Computed values

Cu2 In2 Sb1 Sn1 (space group P4̄m2); GGA-PBEsol; volume: 21.4 Å³/atom
Ga4 Zn1 (space group Ccce); GGA-PBEsol; volume: 17.9 Å³/atom
FeB-type titanium monosilicide (space group Pnma); DFT-LDA; volume: 14.1 Å³/atom
Pb2ZrTiO6 (space group P4mm), -1.2% biaxial strain in the (110) plane; PET-MAD-S 1.6 (machine-learned potential); volume: 13.4 Å³/atom
ordered Sn₀.₅Ge₀.₅O₂ (space group P2₁/c), under biaxial strain of -1.5% in the (100) plane; GGA-PBE; volume: 10.9 Å³/atom
HfO2 (space group P42/nmc), +0.8% biaxial strain in the (001) plane; GGA-PBE; volume: 11.5 Å³/atom; vs measured: unstrained HfO2 (P21/c): volume = 11.53 Å³/atom (diffraction)
Sr3ZrSn2O9 (space group P4/mmm); CHGNet 0.3.0 (machine-learned potential); volume: 14.2 Å³/atom
Cu2 Ir1 Ni2 (space group R3̄m); revPBE; volume: 12.5 Å³/atom